DFT results

We ran DFT-r2SCAN on 4H-zinc(II) sulfide (under +2.25% shear between [1-100] and [11-20]) (remark: without LO-TO splitting) and found that its highest phonon wavenumber at q = 0 (without LO–TO splitting) is 341 cm⁻¹. In the lab, unstrained ZnS (F-43m) shows a highest zone-centre phonon of 278 cm⁻¹ (at 16 K, by Raman scattering).
When Ca2RuIrGaSi (Pmm2) (+2.25% shear strain between [010] and [100]) is calculated with DFT-r2SCAN, the ⟨dNN⟩ is 2.621 Å, the distance from calcium to the closest atom in its first coordination shell is 2.986 Å and the maximum distance from Ca to its first-shell neighbors is 3.538 Å.
When Zr2PtAl3 (P3m1) is calculated with SevenNet-0 (machine-learned potential), the minimum optical phonon frequency ω_min at the Γ point (imaginary modes negative) is 33.88 cm⁻¹.
We ran DFT-HSE06 on ditungsten boride (I4/mcm, tetragonal) ((110) in-plane biaxial strain of +1.5%, no out-of-plane cell relaxation) and found that its theoretical bandgap is 0.00 eV. In experiments on unstrained W2B (I4/mcm), the band gap is 0 eV (a metal, no gap).
When AlPd2La (R-3m, rhombohedral) is calculated with RPA@r2SCAN, the formation energy per atom is -0.87 eV atom⁻¹.
When AlCaNaH6 (F-43m, cubic) is calculated with DFT-r2SCAN, the formation energy per atom is -0.35 eV atom⁻¹.
When GaAlIn4P2As4 (Cm, monoclinic) is calculated with SevenNet-l3i5+D3(BJ) (machine-learned potential), the polycrystalline longitudinal elastic wave velocity vl is 4.471 km/s, the S-wave velocity of the polycrystalline material is 2.424 km/s and the elastic Debye temperature θD is 273.1 K.
We ran DFT-HSE06 on CuLuBaSe3 (Cmcm, orthorhombic) and found that its formation energy per atom is -1.79 eV atom⁻¹.
We ran HSEsol on V2N (Pnnm) and found that its minimum optical phonon frequency ω_min at the Γ point (imaginary modes negative) is 216.0 cm⁻¹.
When In3BP3Sb (Amm2, orthorhombic) is calculated with DFT-PBEsol, the V/N is 23.3 Å³/atom.
When Bi4Se4ICl3 (Cm, monoclinic) is calculated with rVV10, the orientationally averaged effective hole mass (harmonic average) is 0.884 mₑ, the shear modulus (VRH average) is 12.41 GPa, the Hill-averaged Young's modulus is 31.85 GPa, the maximum phonon frequency at Γ (simulation cell) is 193.7 cm⁻¹, the ΔE_mix vs. P63mc BiSeI and P63mc BiSeCl is 5.104 meV per atom and the Poisson's ratio from the Hill-averaged bulk and shear moduli is 0.284.
When GaAl4N2As3 (I-4m2) is calculated with PET-OMat-S (machine-learned potential), the shear modulus (VRH average) is 52.40 GPa, the Hill-averaged Young's modulus is 132.6 GPa, the stiffness matrix element C11 is 171.4 GPa, the stiffness matrix element C12 is 46.31 GPa, the stiffness matrix element C13 is 75.07 GPa and the stiffness matrix element C33 is 117.5 GPa.
When Al2AsBi (R3m, rhombohedral) (same cell size and shape as Al2AsSb) is calculated with DFT-r2SCAN, the ⟨dNN⟩ is 2.520 Å and the average distance from the Bi site to its 4 nearest neighbors is 2.646 Å.
We ran rVV10 on ScSb3STe5 (Pm) and found that its incompressibility is 31 GPa.
We ran LDA (VWN) on Co2MoB2 (I4/mmm, tetragonal) and found that its DOS near EF (about ±0.2 eV) is 0.662 states/eV per atom.
When GaAlRbCsS4 (C2, monoclinic) is calculated with PET-OMAD-S (machine-learned potential), the V/N is 29.0 Å³/atom.
When Zn3Ni2Rh (P4/mmm, tetragonal) is calculated with DFT-HSE06, the minimum optical phonon frequency ω_min at the Γ point (imaginary modes negative) is 113.5 cm⁻¹.
We ran DFT-PBEsol on Ca2NiPtGa (Imm2) (at 1.5 GPa) and found that its DOS near EF (about ±0.2 eV) is 0.507 states/eV per atom.
We ran DFT-r2SCAN on PbBa2S3 (P-3m1, trigonal) and found that its formation energy per atom is -1.85 eV atom⁻¹.
When rock-salt MgSe (Fm-3m) (-2% uniaxial strain along [111]) is calculated with DFT-HSE06, the theoretical bandgap is 2.51 eV. In experiments on unstrained MgSe (zincblende, F-43m), the band gap is 4.0 eV.
We ran DFT-PBEsol on SrNaAt3 (P63/mmc, hexagonal) (at 3 gigapascals) (remark: without LO-TO splitting) and found that its highest phonon wavenumber at q = 0 (without LO–TO splitting) is 195 cm⁻¹.
When MoTa7 (Cmmm, orthorhombic) (under biaxial strain of -0.8% in the (010) plane) is calculated with EAM (force field) (remark: without LO-TO splitting), the highest phonon wavenumber at q = 0 (without LO–TO splitting) is 188 cm⁻¹.
We ran DFT-r2SCAN on In2ZnLa (P4/mmm, tetragonal) and found that its formation energy per atom is -0.43 eV atom⁻¹.
When NbMo4Si (Amm2) (+2% uniaxial strain along [001]) is calculated with DFT (LDA), the DOS near EF (about ±0.2 eV) is 0.829 states/eV per atom.